Simulation summary

DD-RSH-CAM with spin-orbit coupling predicts that monoclinic HgZn₂Se₃ [Cc] has a computed excess of the least direct gap over the band gap by DD-RSH-CAM of 0.00 eV.
DFT-r2SCAN predicts that orthorhombic ZnSiN2 [Pna21] has a volume of 10.3 Å³/atom.
r2SCAN, with a core hole gives Sc6Fe2Hg [Immm] a mean Sc 2p3/2 binding energy with a core hole of 398.22 eV and a range of the Sc 2p3/2 binding energies over the sites of 0.23 eV.
r2SCAN+rVV10 gives the (111) surface of In5GeSb3Te [P1] a surface energy of 0.61 J/m2.
G0W0 with the Wannier-Mott model (from r2SCAN) predicts that orthorhombic Y₂ZnS₄ [Pnma] (remark: with the binding by the Wannier-Mott model) has a computed optical gap by G0W0 and the Bethe-Salpeter equation of 3.84 eV and an energy of the lowest direct exciton by G0W0 and the Bethe-Salpeter equation of 3.84 eV.
DFT-r2SCAN predicts that rhombohedral ScAsO₃ [R3m] has a formation energy of -2.53 eV/atom.
DFT-HSE06 predicts that orthorhombic CsAgZrTe₃ [Cmcm] has a computed band gap of 0.25 eV.
DFT-r2SCAN predicts that Ca6ZrSe8 [Fm-3m] has a shear modulus of 31 GPa and a Young's modulus of 76 GPa.
DFT-HSE06 gives α'-strontium orthosilicate a computed band gap of 6.24 eV.
AMSET (on r2SCAN's bands) predicts that MgZnS2 [Pna21] (wavelength: 355, thickness: 2000, diameter: 80, bias: 5, gap: HSE06, bands: semilocal) has a mobility of electrons in the photodiode of 179.0 cm²/(V s) and a mobility of holes in the photodiode of 8.9 cm²/(V s).
DFT-r2SCAN predicts that tetragonal Zr₂MoPd [P4/mmm] has a shear modulus of 46 GPa and a Young's modulus of 125 GPa.
r2SCAN0 predicts that monoclinic scandium oxyfluoride has a net magnetic moment of 0.00 μB/atom.
DFT-r2SCAN gives Ac3Pt7Cu2 [R-3m] a bulk modulus of 148 GPa.
DFT-HSE06 gives tetragonal AgCuCdSiS₄ [I4̄] a computed band gap of 2.13 eV.
r2SCAN+rVV10 predicts that sylvanite AgAuTe₄ has a volume of 28.4 Å³/atom. Experiment gives AgAuTe4 (P2/c) a volume of 27.81 Å³/atom (diffraction).
MPB, on r2SCAN+rVV10 with the gap of HSE06 gives tetragonal Cd₄BeTe₅ [I4̄] a shortest wavelength at which a waveguide's dispersion is anomalous of 867 nm.
DFT-r2SCAN gives rhombohedral Ti₅Ga₂C₃ [R3̄m] a net magnetic moment of 0.00 μB/atom.
DFT-r2SCAN predicts that hexagonal NaBa₃O [P6₃/mmc] has a volume of 41.8 Å³/atom.
r2SCAN+rVV10 gives Ti3GeO8 [Immm] a shear modulus of 124 GPa and a Young's modulus of 318 GPa.
PBE0 gives orthorhombic K₂Cd₂Ge₂O₇ [C222₁] a volume of 16.7 Å³/atom.
vdW-DF-cx predicts that tetragonal Nb₃S₂ [I4/mmm] has a density of 6.85 g/cm³, an energy above competing phases of 81 meV/atom and a states at Fermi level of 0.48 per eV per atom.
r2SCAN+rVV10 gives a tetragonal La₄BiTe₇(111) slab [P4̄m2] a surface energy of 0.62 J/m2.
DFT-r2SCAN gives orthorhombic Sc₂Zn₃Ga₃ [Pmmm] a shear modulus of 62 GPa and a Young's modulus of 150 GPa.
r2SCAN+rVV10 predicts that tetragonal CaMgSn₂As₄ [I4̄] has a net magnetic moment of 0.00 μB/atom.
Boltzmann equation in r2SCAN+rVV10 gives half-Heusler ErNiBi a share of the lattice thermal conductivity that is tunnelling between modes at 300 K by the Boltzmann equation in r2SCAN of 0.55 %, a ratio of the best direction's lattice thermal conductivity to the worst's at 300 K by the Boltzmann equation in r2SCAN of 1.00, a lattice thermal conductivity in its worst direction at 300 K by the Boltzmann equation in r2SCAN of 12.91 W/(m K), a mean width of the phonons, as a share of their frequency, at 300 K by the Boltzmann equation in r2SCAN of 0.71 % and a mean lattice thermal conductivity in r2SCAN with dispersion forces at 300 K of 12.91 W/(m K).
DFT-r2SCAN gives PdGa2 [Fm-3m] (remark: without scattering by electrons; metallic, and in good metals electrons carry most of the heat; the lattice part leaves out scattering by electrons, so may be too high) an electronic thermal conductivity by Wiedemann Franz at 300 K of 57.00 W/(m K), a lattice thermal conductivity along a at 300 K by the Boltzmann equation in r2SCAN of 1.77 W/(m K), a lattice thermal conductivity along b at 300 K by the Boltzmann equation in r2SCAN of 1.77 W/(m K), a lattice thermal conductivity along c at 300 K by the Boltzmann equation in r2SCAN of 1.77 W/(m K), a mean lattice thermal conductivity with one isotope of each element at 300 K by the Boltzmann equation in r2SCAN of 1.78 W/(m K) and a lattice thermal conductivity in its best direction at 300 K by the Boltzmann equation in r2SCAN of 1.77 W/(m K).
r2SCAN+rVV10 gives Pr3BiTe2 [Cmmm] (remark: 4f moments left out) a net magnetic moment of 0.00 μB/atom.
DFT-r2SCAN predicts that orthorhombic Zr₄CoGa₃ [Pmm2] has a net magnetic moment of 0.00 μB/atom.
DFT-r2SCAN gives a hexagonal NaHgIn(101̄1) slab [P6̄m2] a surface energy of 0.41 J/m2.
r2SCAN+U gives orthorhombic BaCu(AsO₄)F [P2₁2₁2₁] a bulk modulus of 76 GPa.
DFT-r2SCAN gives TmVO4 [I41/amd] a density of 6.15 g/cm³ and an energy above competing phases of -151 meV/atom.
Boltzmann transport with scattering in proportion to the density of states (r2SCAN's bands fitted to HSE06's, with spin-orbit coupling) gives monoclinic Na₃BP₂ [P2₁/c] (temperature: 600, bands: hse06, doping: 19) a Seebeck coefficient with 10¹⁹ electrons per cm³ at 600 K, with scattering in proportion to the density of states of -356 μV/K and a Seebeck coefficient with 10¹⁹ holes per cm³ at 600 K, with scattering in proportion to the density of states of 376 μV/K.